Simulation summary

[GGA-PBE] thortveitite-type copper(II) diphosphate: cell volume per atom = 12 Å3/atom; vs measured: volume 10.91 Å³/atom (diffraction)
[PET-OMat-S (machine-learned potential)] V2HfC3 (No. 71): cell volume per atom = 10 Å3/atom
[vdW-DF2] AlSc2N3 (No. 71): cell volume per atom = 11 Å3/atom
[GGA-PBEsol] BaNiO3-type barium titanium trisulfide: cell volume per atom = 22 Å3/atom; vs measured: volume 22.92 Å³/atom (diffraction)
[PBEsol+D3(BJ)] zinc-blende aluminum monophosphide (No. 216): cell volume per atom = 20 Å3/atom
[PET-OMAD-S (machine-learned potential)] Zn6Sr3As2PSb3 (No. 157): cell volume per atom = 24 Å3/atom
[GGA-PBEsol] TiHf (No. 5): cell volume per atom = 19 Å3/atom
[GGA-PBEsol] Zn3Cd3Se3Te2S (No. 8): cell volume per atom = 26 Å3/atom
[r2SCAN+D4] GaAlO3 (R32): cell volume per atom = 9 Å3/atom
[GGA-PBEsol] In4AsSb3 (No. 38): cell volume per atom = 33 Å3/atom
[DFT-LDA] 1T-hafnium(IV) sulfide: cell volume per atom = 21 Å3/atom
[GGA-PBE] cubic aluminium arsenide: cell volume per atom = 24 Å3/atom; vs measured: volume 22.67 Å³/atom (diffraction)
[PBE+D3(BJ)] Sb4Se3Te3 (No. 6): cell volume per atom = 29 Å3/atom
[GGA-PBEsol] B2NP (No. 160): cell volume per atom = 9 Å3/atom
[GGA-PBEsol] Ta (Im-3m): cell volume per atom = 18 Å3/atom; vs measured: volume 18.01 Å³/atom (diffraction)
[GGA-PBE] hafnium metal (Hf) (No. 63): cell volume per atom = 22 Å3/atom; vs measured: Hf (P63/mmc): volume 22.38 Å³/atom (diffraction)